DFT results

La3FeAl2O9 in P4/mmm, #123 (-3% biaxial strain in the (001) plane) was studied in PBEsol, where its V/N equals 10.4 Å3/atom.

Measurements on unstrained SnTe (Fm-3m) find a volume of 31.45 Å³/atom (diffraction). rocksalt SnTe (+0.8% uniaxial strain along [110]) was studied in PBEsol, where its V/N equals 31.2 Å3/atom.

Within PET-OMat-S (machine-learned potential), LaAlPb in I41md, #109 is found to have a V/N of 28.4 Å3/atom.

Within r2SCAN, AlGaAsP in Pmm2, #25 (-2.4% biaxial strain in the (010) plane) is found to have a V/N of 20.8 Å3/atom.

MoPb2 in P6222, #180 was studied in PBE, where its V/N equals 22.6 Å3/atom.

In the lab, PbSnO3 (Fd-3m) shows a volume of 15.39 Å³/atom (diffraction). PbSnO3 in R32, #155 was studied in MACE-MPA-0 (machine-learned potential), where its V/N equals 15.4 Å3/atom.

WMo3S7Te in P3m1 (-1% biaxial strain in the (0001) plane) was studied in MACE-MPA-0+D3(BJ) (machine-learned potential), where its V/N equals 18.1 Å3/atom.

SnWO5 in I4mm, #107 was studied in MACE-MPA-0 (machine-learned potential), where its V/N equals 19.4 Å3/atom.

Within PBEsol, Gd2SeP in R-3m, #166 (+0.5% biaxial strain in the (0001) plane) is found to have a V/N of 23.4 Å3/atom.

Fe3Co2Cu7 in P-4m2 (at 16 GPa) was studied in MACE-MPA-0 (machine-learned potential), where its V/N equals 10.9 Å3/atom.

Within PBE, HfWCN in R3m, #160 is found to have a V/N of 11.2 Å3/atom.

ordered GaTe0.5Se0.5 in P3m1, #156 (-0.8% biaxial strain in the (0001) plane) was studied in LDA, where its V/N equals 25.7 Å3/atom.

Within PBEsol, cubic Ca2Sn in Fm-3m, #225 is found to have a V/N of 34.8 Å3/atom.

Within PBEsol, ordered NiIn1.25Ga0.75 in P-43m, #215 is found to have a V/N of 17.6 Å3/atom.

Pb2HfSnO6 in I4mm, #107 was studied in PBEsol, where its V/N equals 13.9 Å3/atom.

Within MACE-MPA-0 (machine-learned potential), Sr2HfPbO6 in Amm2 is found to have a V/N of 15.1 Å3/atom.

Mg2TlGa in F-43m, #216 was studied in r2SCAN, where its V/N equals 22.6 Å3/atom.

Within PBE+D3(BJ), Sn2S2SeTe in P3m1, #156 (-1% biaxial strain in the (0001) plane) is found to have a V/N of 24.9 Å3/atom.

Experiment gives Hf3N4 (I-43d) a volume of 10.75 Å³/atom (diffraction). Hf3N4 in Fd-3m was studied in optB88-vdW, where its V/N equals 13.1 Å3/atom.

Within PET-MAD-S 1.6 (machine-learned potential), Ga3PSb2 in Imm2, #44 is found to have a V/N of 25.7 Å3/atom.

HfSiCSn in R3m was studied in rev-vdW-DF2, where its V/N equals 17.7 Å3/atom.

Within PBE, EuOs4Sb12 in Im-3, #204 (+1% uniaxial strain along [111]) is found to have a V/N of 24.8 Å3/atom.

As measured, LiGaSe2 (Pna21) has a volume of 22.98 Å³/atom (diffraction). LiGaSe2 in R3m (Pm order with 50% unlike pairs) was studied in revPBE+D3(BJ), where its V/N equals 22.2 Å3/atom.

In2S2Se in P-3m1, #164 was studied in LDA, where its V/N equals 25.7 Å3/atom.